First-principles data

Formula & Symmetry & System & Functional & Theoretical minimum direct band gap [eV] & experiment \\
\hline
Cs2PbCl2At2 & I4/mmm & at 3 GPa & rSCAN & 2.446 & - \\
Zn5S2SeTe2 & Cm & - & HSE06 & 1.959 & - \\
Hg$_{3}$MgSe$_{4}$ & P$\bar{4}$3m & - & r2SCAN & 0.282 & - \\
selenium disulfide & C2 & uniaxial strain ∥ [010]: +1% & rVV10 & 1.838 & - \\
AuAg$_{3}$Se$_{2}$ & R32 & using the Ag$_{3}$AuS$_{2}$ cell parameters & PBEsol & 1.160 & unstrained AuAg3Se2 (I4132): band gap = 0.9 eV (powder, diffuse reflectance) \\
SnCa$_{2}$GeAs$_{4}$ & I$\bar{4}$ & - & LDA & 0.602 & - \\
CsTlO2 & R-3m & -2.25% biaxial strain in the (0001) plane & M05 & 3.719 & - \\
Cd$_{2}$Ge$_{2}$AsP$_{3}$ & C2 & - & HSE06 & 1.355 & - \\